* TiRhCoTl [I-4m2], on the lattice of TiRhCoCd: r²SCAN net magnetic moment μ 0.27 μB/atom
* Co₇Fe₂Pt₃ [Cm], -3% biaxial strain in the (001) plane: HSE12s calculated band gap Eg 0.00 eV
* MnNi₂Zn [R3̄m], on the lattice of MnIr2Zn: SOGGA11 net magnetic moment μ 0.00 μB/atom
* α-MoO₃ [Pnma]: rev-vdW-DF2 volume per atom 12.8 A^3/atom; vs lab value: volume = 12.69 Å³/atom (diffraction)
* V2OH2F2 [C2/c]: r²SCAN+rVV10 volume per atom 10.7 A^3/atom
* InTiTe2 [P4/mmm]: GGA-PBEsol formation energy from the elements -0.25 eV per atom
* Be₂Hg₂S₃Te [P4mm]: GGA-PBEsol volume per atom 19.6 A^3/atom
* AlCuNi [Imma], at 1.5 GPa: HSEsol volume per atom 12.0 A^3/atom
* AgBr₇In₂ [R3̄m]: LAK average DOS within approximately ±0.2 eV of the Fermi level 0.304 states/eV per atom
* PbZnO2 [P4mm]: r²SCAN+rVV10 volume per atom 17.2 A^3/atom
* As₂BiTe₃ [P3̄m1]: r²SCAN+D3(BJ) volume per atom 28.8 A^3/atom
* Pb₆S₅Se [C2/m], -0.8% uniaxial strain along [100]: HSE lattice parameter a 7.288 Å, b 12.76 Å, c-axis lattice parameter 7.373 Å, density 7.617 g/cm³, avg. NN distance rNN 2.971 Å, smallest first-neighbour distance of selenium 3.044 Å
* CdTe [Pnma]: r²SCAN+D3(BJ) volume per atom 33.4 A^3/atom; vs lab value: CdTe (F-43m): volume = 34.01 Å³/atom (diffraction)
* CCr₂In [R3m]: r²SCAN volume per atom 12.3 A^3/atom
* GaInSTe [R3m], Cm order with 100% unlike pairs: TASK hole conductivity effective mass (directional harmonic mean) 0.485 mₑ
* CoNiPt₂ [Pmm2]: GGA-PBEsol calculated band gap Eg 0.00 eV
* Ag₃Sn [Fm3̄m]: r²SCAN-L average DOS within approximately ±0.2 eV of the Fermi level 0.230 states/eV per atom, avg. Fermi velocity vF 11.38 10⁵ m/s
* Zr4MoN5 [R-3m]: r²SCAN density 7.556 g/cm³, avg. NN distance rNN 2.257 Å, lattice parameter a 3.233 Å, c-axis lattice parameter 38.68 Å, Mo-site bond length averaged over the 6 nearest neighbours 2.225 Å
* HfIn₂Rh₄Si [P4/mmm], +1% biaxial strain in the (001) plane: HSEsol volume per atom 15.3 A^3/atom
* CaIrO3-type GeMgO₃, -2% biaxial strain in the (100) plane: r²SCAN strong optical absorption onset E_onset at 10 μm⁻¹ 5.396 eV, reflectance (589 nm) 9.775 %, optical constant n at 589 nm 1.910, Im(ñ) at 589 nm 0.000, optical constant n at 193 nm 2.132, Im(ñ) at 193 nm 0.220; vs lab value: unstrained GeMgO3 (phase not stated): refractive index = 1.741 (at 589 nm, least principal value)
* Ti2WPt3 [P3m1], at 3 GPa: MACE-MPA-0 (machine-learned potential) volume per atom 15.6 A^3/atom
* CoNiSn₂ [P2₁/m]: r²SCAN+rVV10 average DOS within approximately ±0.2 eV of the Fermi level 0.588 states/eV per atom
* Ni₄PdPt₃ [Pmm2]: HSE (remark: doubtful) volume per atom 13.5 A^3/atom
* AuC₂GeHf₄ [P6̄m2], +3% biaxial strain in the (0001) plane: DFT-LDA calculated band gap Eg 0.00 eV